Calculated properties

ZrOs (Pm-3m) / PET-OMAD-S (machine-learned potential) (remark: without LO-TO splitting) / highest zone-center phonon frequency: 177 cm-1
W4Al2CN (P-3m1) / PET-MAD-S 1.6 (machine-learned potential) (remark: without LO-TO splitting) / highest zone-center phonon frequency: 705 cm-1
Pb₂CdS₂Se (P3̄m1) / GGA-PBEsol (remark: without LO-TO splitting) / highest zone-center phonon frequency: 238 cm-1
AlB2-type MgB2 (P6/mmm) / GGA-PBEsol (remark: doubtful; without LO-TO splitting) / highest zone-center phonon frequency: 692 cm-1
B1 HfC, [001] axis strained by +3%, remaining dimensions unchanged / GGA-PBEsol (remark: without LO-TO splitting) / highest zone-center phonon frequency: 451 cm-1
OsO2 (P42/mnm) / GGA-PBE (remark: without LO-TO splitting) / highest zone-center phonon frequency: 690 cm-1; vs measured: highest zone-centre phonon 725 cm⁻¹ (single crystal, 295 K, Raman)
MoAg (Pmma) / MACE-MPA-0 (machine-learned potential) (remark: without LO-TO splitting) / highest zone-center phonon frequency: 175 cm-1
3C-SiC, -2.4% uniaxial strain parallel to [110] / GGA-PBEsol (remark: without LO-TO splitting) / highest zone-center phonon frequency: 811 cm-1; vs measured: unstrained SiC (3C (zinc blende), F-43m): highest zone-centre phonon 797.5 cm⁻¹ (292 K, FTIR reflectance)
CuIr (P-3m1) / GGA-PBE (remark: without LO-TO splitting) / highest zone-center phonon frequency: 232 cm-1
NbP (niobium phosphide) (I4₁md) / PET-OMAD-S (machine-learned potential) (remark: without LO-TO splitting) / highest zone-center phonon frequency: 372 cm-1; vs measured: highest zone-centre phonon 389.2 cm⁻¹ (non-centrosymmetric body-centred tetragonal (NbAs type), single crystal, 300 K, polarized micro-Raman)
AgCuPt intermetallic (F4̄3m) / PET-OMat-S (machine-learned potential) (remark: without LO-TO splitting) / highest zone-center phonon frequency: 214 cm-1
ordered Ga₀.₅Al₀.₅N (R3m) / GGA-PBEsol (remark: without LO-TO splitting) / highest zone-center phonon frequency: 707 cm-1